* Co<sub>3</sub>W<sub>3</sub>Ge<sub>2</sub>Si [P-62m]: PET-OMat-S (machine-learned potential) isotropic shear modulus μ (Hill approximation) 108.3 GPa, Young's modulus (Voigt–Reuss–Hill average) 281.7 GPa, elastic stiffness coefficient c<sub>11</sub> 369.0 GPa, elastic stiffness coefficient c<sub>12</sub> 147.0 GPa, elastic stiffness coefficient c<sub>13</sub> 185.3 GPa, elastic stiffness coefficient c<sub>33</sub> 345.6 GPa
* titanium aluminide [P-6m2]: AM05 (remark: doubtful) net magnetic moment μ 0.00 μ_B/atom
* Ni<sub>11</sub>PdFe<sub>2</sub>Mn<sub>2</sub> [Amm2], +1% biaxial strain in the (100) plane: PBEsol largest Fe–ligand distance in the first coordination shell 2.572 Å, strain component in the direction normal to (100) -1.156 %
* SnSiO<sub>4</sub> [C2]: PW91 orientationally averaged effective hole mass (harmonic average) 2.021 m_e
* CdMg<sub>3</sub>F<sub>8</sub> [Amm2]: r²SCAN0 (remark: doubtful: it includes the strain energy of another functional's geometry) energy difference ΔE with respect to the Pmmm ordered configuration -16.31 meV/atom
* jadeite (NaAlSi2O6) [C2/c], +0.75% biaxial strain in the (001) plane: r2SCAN lattice parameter a 9.498 Å, b-axis lattice constant 8.620 Å, cell length c 5.224 Å, mass density 3.303 g/cm3, average nearest-neighbour interatomic distance 1.717 Å, minimum first-shell coordination distance d<sub>min</sub> of Si 1.599 Å [expt.: NaAlSi2O6 (C2/c): a = 9.428, b = 8.565, c = 5.226 Å (single crystal, single-crystal X-ray diffraction, on the paper's own axes); unstrained NaAlSi2O6 (jadeite, C2/c): density = 3.347 g/cm³ (X-ray density)]
* BeGeCTe [I2<sub>1</sub>2<sub>1</sub>2<sub>1</sub>], +1.5% biaxial strain in the (010) plane: PET-MAD-S 1.6 (machine-learned potential) cell volume per atom 17.0 A^3/atom
* Ge<sub>2</sub>Sb<sub>2</sub>S<sub>2</sub>Te<sub>3</sub> [Cm]: SevenNet-0 (machine-learned potential) (remark: without LO-TO splitting) ω<sub>max</sub>(Γ) 257 cm⁻¹
* FeSc<sub>6</sub>Te<sub>2</sub> [P-62m]: SevenNet-l3i5 (machine-learned potential) ΔH<sub>f</sub> -0.65 eV/atom
* CrNaSe<sub>2</sub> [R-3m]: r2SCAN maximum local spin moment 3.174 μ_B [expt.: ordered moment = 2.3 μB (for Cr, neutron diffraction)]
* CdMgTe<sub>2</sub> [P-4m2]: PBEsol lattice parameter a 4.583 Å, cell length c 6.437 Å, mass density 4.814 g/cm3, average nearest-neighbour interatomic distance 2.793 Å, minimum first-shell coordination distance d<sub>min</sub> of Cd 2.814 Å, largest Cd–ligand distance in the first coordination shell 2.814 Å
* HScO<sub>2</sub> [Pa-3]: PBEsol mass density 3.723 g/cm3, average nearest-neighbour interatomic distance 1.442 Å, lattice parameter a 5.181 Å, mean Sc-site bond distance (CN = 6) 2.134 Å [expt.: HScO2 (orthorhombic, Cmcm): density = 3020 kg/m³]
* Hg2SSe [P3m1]: PBEsol (remark: doubtful) isotropic shear modulus μ (Hill approximation) 14.34 GPa, Young's modulus (Voigt–Reuss–Hill average) 39.57 GPa, elastic stiffness coefficient c<sub>11</sub> 74.71 GPa, elastic stiffness coefficient c<sub>12</sub> 48.57 GPa, elastic stiffness coefficient c<sub>13</sub> 39.73 GPa, elastic stiffness coefficient c<sub>33</sub> 88.12 GPa
* VNb<sub>2</sub>HfC<sub>4</sub> [R3m], -0.5% biaxial strain in the (0001) plane: PBE cell volume per atom 10.9 A^3/atom
* Sb<sub>2</sub>AlAs<sub>3</sub> [P3m1]: rSCAN (remark: doubtful: it includes the strain energy of another functional's geometry) ΔH<sub>f</sub> -0.06 eV/atom
* WMoSe2Te2 [P3m1]: optB88-vdW theoretical direct gap E<sub>g</sub>,dir 0.990 eV